Simulation summary

formula, space group, method, result, observed
LiBF4 (lithium tetrafluoroborate), "I41/amd, no. 141", PBE0, formation energy -3.06 eV atom⁻¹, LiBF4 (P3121): formation enthalpy -1838.4 kJ/mol (298 K)
LiCoN, P21/c, r2SCAN+rVV10, maximum on-site magnetic moment 1.31 μ_B; net magnetization 0.00 T; energy change from FM to the most stable non-FM ordering -81 meV per magnetic atom, -
MoS2 (molybdenum disulfide), "C2/m, no. 12", GGA-PBE, average volume per atom 21.9 Å^3/atom, MoS2 (R3m): volume 17.73 Å³/atom (diffraction)
FeInO4Zn, "R3m, no. 160", r2SCAN+U+rVV10, E(lowest collinear) − E(spin spiral) 13.7 meV per magnetic atom; spin-spiral rotation angle per unit length 361 ° per nm; pitch length of the magnetic spiral 10 angstrom; canting angle from collinear alignment of the spin spiral's closest spins that rotate relative to each other 60 deg, -
AsKS2, "P212121, no. 19", HSE06, calculated energy gap 2.67 eV, -
HfNiO8Ta2, "P2, no. 3", GGA-PBE, maximum on-site magnetic moment 1.57 μ_B; net magnetization 0.00 T; energy change from FM to the most stable non-FM ordering -6 meV per magnetic atom, -
Cl2ORe, "Immm, no. 71", r2SCAN+rVV10, average volume per atom 18.5 Å^3/atom, -
B5BeP3, "R3m, no. 160", GGA-PBE, calculated minimum direct band gap 0.14 eV, -
Be(BF4)2 (beryllium tetrafluoroborate), "I-42d, no. 122", G0W0 from r2SCAN, calculated difference between the direct and fundamental G0W0 band gaps without excitonic effects 0.05 eV, -
As3Li3Mn2Ni, "P4/nmm, no. 129", r²SCAN, average volume per atom 16.5 Å^3/atom, -
MoRuAs2, P21/m, r²SCAN, formation energy -0.24 eV atom⁻¹, -
As2Cd2Ra, "P-3m1, no. 164", r2SCAN+rVV10, mass per unit volume 7.04 g/cm³; energy above the convex hull of competing phases -85 meV atom⁻¹; cohesive energy (E_coh) 2.83 eV atom⁻¹, -